Computed values

BaCaSn (Pnma)
functional: HSE06
calculated least direct gap: 0.69 eV

LiOCN (R3m)
functional: r2SCAN
calculated least direct gap: 5.51 eV

AgCuI₂ (P-3m1)
functional: HSE06+D3
calculated least direct gap: 2.57 eV
density: 6.29 g/cm³
energy above competing phases: 59 meV/atom

Be₃Te₂Cl₂ (I-42d)
functional: HSE06
calculated least direct gap: 3.76 eV

kyawthuite (BiSbO₄)
functional: HSE06
calculated least direct gap: 4.41 eV

RbBr2F (P-6m2)
functional: r2SCAN
calculated least direct gap: 2.29 eV

Li₂P₂S₆ (C2/m)
functional: HSE06
calculated least direct gap: 3.22 eV

Sr₂Au₃TaO₆ (P6₃22)
functional: HSE06
calculated least direct gap: 3.20 eV

PbThF6 (P21/m)
functional: r2SCAN+rVV10
calculated least direct gap: 5.82 eV

LiSb₃O₈ (Cmmm)
functional: HSE06
calculated least direct gap: 2.78 eV

Na₃IrF₆ (P2₁/c)
functional: HSE06
calculated least direct gap: 4.79 eV

Mg₃AlP₃ (P2₁/c)
functional: HSE06
calculated least direct gap: 2.78 eV

ThGe(PO₄)₂ (Pc), non-spin-polarized
functional: r2SCAN
calculated least direct gap: 4.41 eV

CdSnF₄ (C2/c)
functional: HSE06
calculated least direct gap: 3.39 eV

Bi₂Ge₆O₁₅ (P6₃/m)
functional: r2SCAN
calculated least direct gap: 4.08 eV

SnF3 (R-3)
functional: HSE06
calculated least direct gap: 4.75 eV

alpha-Hg₃S₂Cl₂ (I2₁3)
functional: HSE06
calculated least direct gap: 3.15 eV
experiment: optical gap = 3.2 eV

SrSc2Se4 (Pnma)
functional: HSE06
calculated least direct gap: 1.80 eV

Li₂SnF₆ (P-31m)
functional: HSE06
calculated least direct gap: 7.87 eV

UV₂O₈ (C2/m)
functional: HSE06
calculated least direct gap: 3.47 eV

TiNF (P4/nmm)
functional: HSE06
calculated least direct gap: 2.24 eV

CdSnP₂S₆ (P-31c)
functional: r2SCAN
calculated least direct gap: 2.23 eV

eulytine (Bi₄Si₃O₁₂)
functional: r2SCAN
calculated least direct gap: 4.63 eV
experiment: optical gap = 4.35 eV (single crystal, transmission cut-off wavelength)

PbGeO₃ (R-3)
functional: HSE06+D3
calculated least direct gap: 4.32 eV
density: 7.43 g/cm³
energy above competing phases: -21 meV/atom
experiment: PbGeO3 (phase not stated): density = 6.54 g/cm³ (single crystal)

γ-GaSe
functional: HSE06+D3
calculated least direct gap: 1.80 eV
density: 5.21 g/cm³
energy above competing phases: -89 meV/atom
experiment: band gap = 2.01 eV (295 K, photoluminescence peak); GaSe (hexagonal (lamellar)): density = 5.01 g/cm³

Ag₃PS₄ (Pmn2₁)
functional: HSE06
calculated least direct gap: 2.35 eV
experiment: band gap = 2.43 eV (powder, diffuse reflectance)

Cu₂Mg₃S₄ (R-3m)
functional: HSE06
calculated least direct gap: 2.86 eV

BiB₃O₆ (P3c1)
functional: r2SCAN
calculated least direct gap: 4.58 eV

cubic CsPbBr3 (Pm-3m)
functional: HSE06
calculated least direct gap: 2.14 eV

GaNbN₂ (R3m)
functional: HSE06+D3
calculated least direct gap: 1.88 eV
density: 7.42 g/cm³
energy above competing phases: 323 meV/atom

delta-AlO(OH) (Pmn2₁)
functional: HSE06
calculated least direct gap: 7.87 eV

tetragonal perovskite PbVO₃
functional: r2SCAN+U
calculated least direct gap: 1.86 eV